HfGeSe (P4/nmm): calculated and measured properties

Lattice constant a. Calculations give 3.708 Å with r²SCAN and 3.668 Å with PBEsol. Experiment gives 3.69 Å.

Lattice constant c. Calculations give 8.125 Å with PBEsol and 8.195 Å with r²SCAN. Experiment gives 8.2 Å.

Density. Calculations give 9.56 g/cm³ with PBE, 9.71 g/cm³ with r²SCAN, 10 g/cm³ with PBEsol and 9.81 g/cm³ with r2SCAN+rVV10. Measurements give 9.8 g/cm³ (tetragonal, X-ray density from lattice parameters).

Volume. Calculations give 18.87 Å³/atom with MACE-MPA-0 (machine-learned potential), 18.82 Å³/atom with r²SCAN, 19.13 Å³/atom with rev-vdW-DF2, 19.11 Å³/atom with PBE, 17.84 Å³/atom with LDA, 18.32 Å³/atom with PET-OMAD-S (machine-learned potential), 18.81 Å³/atom with r2SCAN+SOC, 18.88 Å³/atom with PET-MAD-S 1.6 (machine-learned potential), 19.03 Å³/atom with PET-OMat-S (machine-learned potential), 18.57 Å³/atom with HISS, 18.63 Å³/atom with r2SCAN+rVV10, 18.73 Å³/atom with HSE06 and 18.31 Å³/atom with PBEsol. In the lab it is 18.61 Å³/atom (diffraction).